Simulation summary

O6 Ti1 Zr2 (P42/mnm) was studied in r2SCAN+rVV10, where its volume equals 11.9 Å³ per atom.
A neutral vacant gallium site (Va_Ga) in InGaO3 II was studied in r2SCAN, where its vacancy-induced change in total magnetic moment equals 1 μ_B.
Ag3 Ge3 P6 Sn2 (I-43m) was studied in r2SCAN, where its volume equals 20.9 Å³ per atom. Experimentally, Ag3 Ge3 P6 Sn2 (I-43m) has a volume of 20.26 Å³/atom (diffraction).
åkermanite (dicalcium magnesium disilicate) was studied in HSE06, where its calculated electronic band gap equals 6.29 eV. Experimentally, it has an optical gap of 7.0 eV (roughly, between 10 K and room temperature, from the excitation spectra of Eu²⁺).